{"compound": "Mg2TiGeO6", "space_group": "R3, no. 146", "system": "-1% biaxial strain in the (0001) plane", "method": "DFT-PBE", "calculated band-gap energy [eV]": 3.42}
{"compound": "MgCdZn2O4", "space_group": "Pm, no. 6", "method": "GW (G₀W₀@PBEsol)", "calculated band-gap energy [eV]": 1.72}
{"compound": "CuSn2", "space_group": "I4/mmm, no. 139", "system": "on the lattice of AgSn2", "method": "RPBE", "calculated band-gap energy [eV]": 0.00}
{"compound": "Mo6Co7 mu phase", "system": "+1.6% biaxial strain in the (0001) plane, other dimensions held", "method": "DFT-PBEsol", "calculated band-gap energy [eV]": 0.00}
{"compound": "wurtzite LiBr", "method": "MS2", "calculated band-gap energy [eV]": 5.75, "experimental value": "LiBr (rock salt, Fm-3m): band gap = 7.6 eV (mostly low-temperature values)"}
{"compound": "Zr2GeSiO8", "space_group": "I-4, no. 82", "method": "DFT-PBE", "calculated band-gap energy [eV]": 3.97}
{"compound": "CuAlO2", "space_group": "Cmc21", "system": "at 2.5 GPa", "method": "revTPSS", "calculated band-gap energy [eV]": 0.34}
{"compound": "Bi2Sb2STe5", "space_group": "Pm, no. 6", "system": "+3% uniaxial strain along [100]", "method": "PBE+D3(BJ)", "remark": "doubtful: the gap is so narrow that the bands may be crossed or inverted", "calculated band-gap energy [eV]": 0.05}
{"compound": "Mg2SSe", "space_group": "R3m", "method": "HSE03", "calculated band-gap energy [eV]": 3.57}
{"compound": "ordered Hf0.5Zr0.5O2", "space_group": "P-4m2, no. 115", "system": "at 3 GPa", "method": "AM05", "calculated band-gap energy [eV]": 4.22}
{"compound": "NaInF4", "space_group": "R-3m, no. 166", "method": "MS2", "calculated band-gap energy [eV]": 4.61}
{"compound": "MnCrO3", "space_group": "R3, no. 146", "method": "DFT-PBE", "calculated band-gap energy [eV]": 0.20}
{"compound": "TiTa2Al9", "space_group": "Fmmm, no. 69", "system": "+1.5% biaxial strain in the (001) plane", "method": "DFT-PBE", "calculated band-gap energy [eV]": 0.00}
{"compound": "MnFe2Ni3", "space_group": "Pmma, no. 51", "system": "+1.5% uniaxial strain along [001]", "method": "DFT-PBE", "calculated band-gap energy [eV]": 0.00}
{"compound": "Mn6IrPtN2", "space_group": "P4/mmm, no. 123", "method": "LAK", "calculated band-gap energy [eV]": 0.00}
{"compound": "ScNbSi2", "space_group": "Pmn21, no. 31", "system": "-1.2% biaxial strain in the (010) plane", "method": "mBJ", "calculated band-gap energy [eV]": 0.00}
{"compound": "In2PAs", "space_group": "P-4m2", "method": "DFT-HSE06", "calculated band-gap energy [eV]": 0.92}
{"compound": "demicheleite-(Cl) (BiSCl)", "system": "-0.5% biaxial strain in the (001) plane", "method": "PBE0@PBE", "calculated band-gap energy [eV]": 3.19, "experimental value": "unstrained BiSCl (Pnma): band gap = 1.9 eV (powder)"}
{"compound": "SnPbGe2Se4", "space_group": "Pm, no. 6", "system": "+1.5% biaxial strain in the (001) plane", "method": "HSE03", "calculated band-gap energy [eV]": 0.98}
{"compound": "PbZrO2Br2", "space_group": "P4mm, no. 99", "method": "PBE0@PBE", "calculated band-gap energy [eV]": 3.84}
{"compound": "triphylite (LiFePO4)", "method": "DFT-PBEsol", "remark": "not the ground state; doubtful: the gap is so narrow that the bands may be crossed or inverted", "calculated band-gap energy [eV]": 0.10}
{"compound": "Cs3BrI2", "space_group": "C2/m", "system": "at 3 GPa", "method": "PBE0@PBE", "calculated band-gap energy [eV]": 5.57}
{"compound": "Cu3TaTe4", "space_group": "P-43m", "method": "DFT-HSE06", "calculated band-gap energy [eV]": 1.76}
{"compound": "MgTe", "space_group": "P63mc, no. 186", "system": "at 3 GPa", "method": "DFT-PBE", "calculated band-gap energy [eV]": 2.68, "experimental value": "MgTe (phase not stated) at ambient pressure: band gap = 3.6 eV"}
{"compound": "NaAg2PS4", "space_group": "I-42m", "method": "LAK", "calculated band-gap energy [eV]": 2.35}
{"compound": "VCoB2", "space_group": "I-4m2, no. 119", "system": "at 5 GPa", "method": "rev-vdW-DF2", "calculated band-gap energy [eV]": 0.00}
{"compound": "BaSrZrTiO6", "space_group": "Pmm2", "system": "+1.5% uniaxial strain along [001], other dimensions held", "method": "DFT-HSE06", "calculated band-gap energy [eV]": 3.96}
{"compound": "ordered Sn0.75Ge0.25O", "space_group": "Cm, no. 8", "method": "rev-vdW-DF2", "remark": "doubtful: the cell's symmetry or starting geometry may have kept it from a lower structure", "calculated band-gap energy [eV]": 1.37}
{"compound": "AlH3", "space_group": "R-3c, no. 167", "system": "at 3 GPa", "method": "DFT-PBE", "remark": "doubtful", "calculated band-gap energy [eV]": 2.68, "experimental value": "AlH3 (R-3c) at ambient pressure: optical gap = 3.72 eV (powder, UV-vis diffuse reflectance absorption edge)"}
{"compound": "VPtSi", "space_group": "F-43m, no. 216", "method": "rSCAN", "calculated band-gap energy [eV]": 0.00}
{"compound": "Ga5AlP3As3", "space_group": "Pmm2, no. 25", "method": "DFT-r2SCAN", "calculated band-gap energy [eV]": 1.63}
{"compound": "NbSb2", "space_group": "C2/m", "system": "-1.6% biaxial strain in the (010) plane", "method": "DFT-PBEsol", "calculated band-gap energy [eV]": 0.00}